Computed values

orthorhombic GaB₂As₃ (Imm2, No. 44) by GGA-PBEsol => volume 16.2 Å³/atom
trigonal Ba₂CaSb₂ (P-3m1, No. 164), with the lattice vectors of Ba₂SrSb₂ by r²SCAN => bulk modulus 25 GPa
B1 ZnS, starting from the halite prototype by LDA => volume 15.2 Å³/atom [experimental value: ZnS (4-layer polytype, P63mc): volume = 19.81 Å³/atom (diffraction)]
hexagonal ZrCu₂Sn (P6₃/mmc, No. 194) by r²SCAN => volume 16.9 Å³/atom
rhombohedral Sr₃NiPtO₆ (R-3c, No. 167) by GGA-PBEsol => formation energy -1.95 eV/atom
monoclinic NbTaS₂Se₂ (C2/m, No. 12) by rev-vdW-DF2 => density of states within about 0.2 eV of the Fermi level 0.542 states/eV per atom
cubic Ba₄Fe (Pm-3m, No. 221) by HSE06 (remark: without LO-TO splitting) => highest zone-center phonon 116 cm-1
hexagonal Zr₂Rh₂GaAl (P-6m2, No. 187) by r²SCAN => volume 16.5 Å³/atom